Experiment gives Mg2C3 (Pnnm) a formation enthalpy of 79.5 kJ/mol (quoted from the NIST-JANAF tables). According to optPBE-vdW, magnesium sesquicarbide (C2/m) has an enthalpy of formation of 0.03 eV per atom.